1. Na₂GeO₃ (space group Cmc2₁), gallium on the germanium site, 1 in 6: DFT (PBEsol) theoretical largest gap near E_F 2.953 eV, theoretical HOMO-LUMO gap 0.000 eV
2. Al₄TeSeS₂ (space group P3m1), neutral sulfur on the tellurium site, 72-atom cell: rVV10 theoretical largest gap near E_F 0.905 eV, theoretical HOMO-LUMO gap 0.905 eV
3. ordered Ge₀.₆Si₀.₄ (space group Cm), tin on the germanium site (site 6 of 6), 1 in 18: DFT (PBE) theoretical largest gap near E_F 0.415 eV, theoretical HOMO-LUMO gap 0.415 eV; vs experiment: Ge0.6Si0.4 (alloy, amorphous): optical gap = 1.53 eV (film, hydrogenated (about 10 at.% H), E04 gap (absorption 10^4 cm-1), photothermal deflection spectroscopy)
4. rock salt CaTe: HSE06@PBE theoretical largest gap near E_F 2.463 eV, theoretical HOMO-LUMO gap 2.463 eV; vs experiment: optical gap = 4.1 eV
5. CaIn₂O₄ (space group Fd-3m), neutral missing calcium atom, 28-atom cell: DFT (PBEsol) theoretical largest gap near E_F 1.824 eV, theoretical HOMO-LUMO gap 0.000 eV; vs experiment: undoped CaIn2O4 (orthorhombic, Pnma): band gap = 3.88 eV (powder, diffuse reflectance)
6. rhombohedral LaAlO₃ (space group R-3c): DFT (PBEsol) theoretical largest gap near E_F 3.958 eV, theoretical HOMO-LUMO gap 3.958 eV; vs experiment: band gap = 5.6 eV (single crystal, optical measurement)
7. ordered ZnS₀.₇₅Se₀.₂₅ (space group P3m1), neutral missing sulfur atom (site 3 of 3), 32-atom cell: DFT (PBEsol) theoretical largest gap near E_F 1.100 eV, theoretical HOMO-LUMO gap 1.100 eV
8. BaSrCuO₂Br (space group R3m), lanthanum on the barium site, 1 in 4: HSEsol (remark: doubtful) theoretical largest gap near E_F 3.236 eV, net spin magnetic moment per cell 0.498 μ_B, largest on-site spin moment 0.013 μ_B
9. GeSi5N8 (space group I-4): PBEsol+D3 theoretical largest gap near E_F 3.613 eV, theoretical HOMO-LUMO gap 3.613 eV
10. beta-Y₂Si₂O₇, gallium on the silicon site, 25% Ga: HSE06 hybrid DFT theoretical largest gap near E_F 4.963 eV, theoretical HOMO-LUMO gap 1.115 eV, net spin magnetic moment per cell 1 μ_B, largest on-site spin moment 0.630 μ_B
11. Ba₂PCl (space group R-3m), neutral phosphorus on the chlorine site, 28-atom cell: DFT (PBEsol) theoretical largest gap near E_F 0.737 eV, theoretical HOMO-LUMO gap 0.000 eV
12. ordered Ba₀.₇₅Sr₀.₂₅S (space group Pm-3m): HSE06 hybrid DFT theoretical largest gap near E_F 3.142 eV, theoretical HOMO-LUMO gap 3.142 eV